Simulation summary

Zr3AlN (space group #63), +0.8% biaxial strain in the (010) plane / r²SCAN / lattice constant a: 3.399 Å / lattice constant b: 11.47 Å / lattice constant c: 9.059 Å / density: 5.916 g/cm³ / mean distance to the nearest neighbour: 2.403 Å / shortest distance from N to its first shell of neighbours: 2.268 Å; vs measured: Zr3AlN (Cmcm): a = 3.369, b = 11.498, c = 8.982 Å (single crystal, single-crystal X-ray diffraction, on the paper's own axes)
BaIn6Sn2 (space group #123) / r²SCAN (remark: doubtful: the k-mesh, or the interpolation on it, may be too coarse) / lattice constant a: 4.806 Å / lattice constant c: 11.51 Å
TiP-type HfAs (space group P63/mmc), +1% biaxial strain in the (0001) plane / r²SCAN / lattice constant a: 3.825 Å / lattice constant c: 12.55 Å / density: 10.58 g/cm³ / mean distance to the nearest neighbour: 2.681 Å / shortest distance from As to its first shell of neighbours: 2.651 Å / longest distance from As to its first shell of neighbours: 2.770 Å; vs measured: unstrained HfAs (P63/mmc): a = 3.765, c = 12.672 Å (powder X-ray diffraction)
Sr2TeI2 (space group #166) / HSE06+D3 / lattice constant a: 4.753 Å / lattice constant c: 32.90 Å / density: 4.308 g/cm³ / mean distance to the nearest neighbour: 3.292 Å
Si4GeSn3 (space group #156), +0.8% biaxial strain in the (0001) plane / r²SCAN / lattice constant a: 4.199 Å / lattice constant c: 13.62 Å / density: 4.318 g/cm³ / mean distance to the nearest neighbour: 2.516 Å / shortest distance from Ge to its first shell of neighbours: 2.529 Å / longest distance from Ge to its first shell of neighbours: 2.675 Å
PtSi4 (space group #68) / r²SCAN / lattice constant a: 5.546 Å / lattice constant b: 9.916 Å / lattice constant c: 5.561 Å / density: 6.677 g/cm³ / mean distance to the nearest neighbour: 2.445 Å / shortest distance from Pt to its first shell of neighbours: 2.479 Å
HfMoSn2Se8 (space group #12), -0.75% biaxial strain in the (010) plane / r2SCAN+rVV10 / lattice constant a: 12.00 Å / lattice constant b: 7.456 Å / lattice constant c: 8.911 Å / density: 6.380 g/cm³ / mean distance to the nearest neighbour: 2.627 Å / shortest distance from Mo to its first shell of neighbours: 2.591 Å
CsPbBr3 (space group P4/mbm), +2.4% biaxial strain in the (001) plane / HSE06 / lattice constant a: 8.471 Å / lattice constant c: 5.969 Å / density: 4.496 g/cm³ / mean distance to the nearest neighbour: 3.181 Å / shortest distance from Br to its first shell of neighbours: 2.984 Å / longest distance from Br to its first shell of neighbours: 3.052 Å; vs measured: unstrained CsPbBr3 (orthorhombic, Pnma): density = 4.86 g/cm³
HfTiSnS6 (space group R-3), +0.75% uniaxial strain along [11-20] / HSE06+D3 / lattice constant a: 6.177 Å / lattice constant c: 36.12 Å / density: 4.464 g/cm³ / mean distance to the nearest neighbour: 2.489 Å / shortest distance from S to its first shell of neighbours: 2.432 Å / longest distance from S to its first shell of neighbours: 2.566 Å
L12 Fe3Ga / PBEsol / lattice constant a: 3.598 Å / density: 8.457 g/cm³ / mean distance to the nearest neighbour: 2.544 Å / shortest distance from Ga to its first shell of neighbours: 2.544 Å / longest distance from Ga to its first shell of neighbours: 2.544 Å; vs measured: a = 3.701 Å (diffraction)
Y2FeO4 (space group #139), at 2 GPa / r²SCAN / lattice constant a: 3.717 Å / lattice constant c: 12.11 Å / density: 5.908 g/cm³ / mean distance to the nearest neighbour: 2.021 Å / shortest distance from O to its first shell of neighbours: 1.859 Å / longest distance from O to its first shell of neighbours: 2.230 Å
I2Br (space group #5), -1% uniaxial strain along [100] / r2SCAN+D3(BJ) / lattice constant a: 6.949 Å / lattice constant b: 5.566 Å / lattice constant c: 12.80 Å / density: 4.585 g/cm³ / mean distance to the nearest neighbour: 2.758 Å / shortest distance from I to its first shell of neighbours: 2.714 Å
Ta2RuPt (space group #65) / r²SCAN / lattice constant a: 7.565 Å / lattice constant b: 8.129 Å / lattice constant c: 4.173 Å / density: 17.03 g/cm³ / mean distance to the nearest neighbour: 2.729 Å / shortest distance from Pt to its first shell of neighbours: 2.776 Å
InBiS2 (space group C2/m) / r²SCAN / lattice constant a: 17.02 Å / lattice constant b: 3.764 Å / lattice constant c: 6.535 Å / density: 6.202 g/cm³ / mean distance to the nearest neighbour: 2.642 Å / β of the conventional cell: 97.11 °
CSe2 (space group #64), at 0.5 GPa / r2SCAN+D3(BJ) / lattice constant a: 6.461 Å / lattice constant b: 5.732 Å / lattice constant c: 8.827 Å / density: 3.453 g/cm³ / mean distance to the nearest neighbour: 1.692 Å / mean distance from the Se site to its first shell of neighbours: 1.692 Å
TaPt6Pb (space group #38), +0.5% biaxial strain in the (100) plane / r²SCAN / lattice constant a: 7.952 Å / lattice constant b: 5.732 Å / lattice constant c: 17.44 Å / density: 19.53 g/cm³ / mean distance to the nearest neighbour: 2.752 Å / shortest distance from Pt to its first shell of neighbours: 2.703 Å
Au2Ag2Ga (space group #15) / r²SCAN / lattice constant a: 10.16 Å / lattice constant b: 5.191 Å / lattice constant c: 7.076 Å / density: 13.11 g/cm³ / mean distance to the nearest neighbour: 2.733 Å / β of the conventional cell: 112.6 °
Al4GaNP4 (space group #44) / r²SCAN / lattice constant a: 3.738 Å / lattice constant b: 18.76 Å / lattice constant c: 5.196 Å / density: 2.876 g/cm³ / mean distance to the nearest neighbour: 2.187 Å / shortest distance from Ga to its first shell of neighbours: 2.174 Å
NpAlGa (space group P6/mmm), +1.2% biaxial strain in the (0001) plane / PBEsol / lattice constant a: 4.796 Å / lattice constant c: 10.99 Å / density: 10.13 g/cm³ / mean distance to the nearest neighbour: 2.722 Å / shortest distance from Np to its first shell of neighbours: 2.658 Å / longest distance from Np to its first shell of neighbours: 3.123 Å
SrCaMg4Al4N8 (space group #1), +0.75% biaxial strain in the (001) plane / HSE06 / lattice constant a: 6.028 Å / lattice constant b: 6.038 Å / lattice constant c: 6.554 Å / density: 3.355 g/cm³ / mean distance to the nearest neighbour: 2.004 Å / shortest distance from Sr to its first shell of neighbours: 2.663 Å
InGa6P5As2 (space group #160) / r²SCAN / lattice constant a: 3.937 Å / lattice constant c: 67.88 Å / density: 4.581 g/cm³ / mean distance to the nearest neighbour: 2.391 Å
C18H10Cl2 (space group P-1), at 4 GPa / r2SCAN+D3(BJ) / lattice constant a: 3.447 Å / lattice constant b: 8.179 Å / lattice constant c: 18.79 Å / density: 1.885 g/cm³ / mean distance to the nearest neighbour: 1.204 Å / shortest distance from H to its first shell of neighbours: 1.078 Å; vs measured: C18H10Cl2 (P-1): a = 3.861, b = 8.664, c = 19.686 Å (single crystal, 293 K, single-crystal X-ray diffraction, on the paper's own axes)
Ca3ZnO (space group #221) / r²SCAN / lattice constant a: 4.803 Å / density: 3.021 g/cm³ / mean distance to the nearest neighbour: 2.601 Å / shortest distance from O to its first shell of neighbours: 2.402 Å / longest distance from O to its first shell of neighbours: 2.402 Å
Y5NiSe4 (space group #87) / PBEsol / lattice constant a: 8.937 Å / lattice constant c: 5.709 Å / density: 5.965 g/cm³ / mean distance to the nearest neighbour: 2.756 Å
Pt4NiCd (space group #123) / PBEsol / lattice constant a: 2.788 Å / lattice constant c: 11.42 Å / density: 17.80 g/cm³ / mean distance to the nearest neighbour: 2.681 Å
Cd4Hg3S6Se (space group #160) / r²SCAN / lattice constant a: 4.204 Å / lattice constant c: 71.98 Å / density: 5.981 g/cm³ / mean distance to the nearest neighbour: 2.561 Å
Mg7MnO8 (space group P4/mmm), +0.5% uniaxial strain along [110] / r²SCAN / lattice constant a: 4.243 Å / lattice constant c: 8.457 Å / density: 3.852 g/cm³ / mean distance to the nearest neighbour: 2.095 Å / shortest distance from O to its first shell of neighbours: 2.043 Å / longest distance from O to its first shell of neighbours: 2.186 Å
PdNi2B (space group #63), +1% biaxial strain in the (001) plane / r²SCAN / lattice constant a: 2.995 Å / lattice constant b: 8.403 Å / lattice constant c: 6.575 Å / density: 9.417 g/cm³ / mean distance to the nearest neighbour: 2.103 Å / shortest distance from Pd to its first shell of neighbours: 2.290 Å
Cr6Al2GaB6 (space group C2/m), +2% biaxial strain in the (100) plane / r²SCAN / lattice constant a: 6.498 Å / lattice constant b: 11.20 Å / lattice constant c: 4.207 Å / density: 5.750 g/cm³ / mean distance to the nearest neighbour: 2.021 Å / shortest distance from Al to its first shell of neighbours: 2.297 Å
KNaTa2O6 (space group #38) / PBEsol / lattice constant a: 7.937 Å / lattice constant b: 5.614 Å / lattice constant c: 5.614 Å / density: 6.903 g/cm³ / mean distance to the nearest neighbour: 2.140 Å / shortest distance from O to its first shell of neighbours: 1.968 Å
Sn3GeSi8 (space group Cm), -0.75% uniaxial strain along [001] / r²SCAN / lattice constant a: 11.20 Å / lattice constant b: 4.023 Å / lattice constant c: 13.41 Å / density: 3.590 g/cm³ / mean distance to the nearest neighbour: 2.418 Å / shortest distance from Sn to its first shell of neighbours: 2.507 Å
SnCd3Se4 (space group #69) / r²SCAN / lattice constant a: 8.175 Å / lattice constant b: 8.185 Å / lattice constant c: 11.47 Å / density: 6.681 g/cm³ / mean distance to the nearest neighbour: 2.841 Å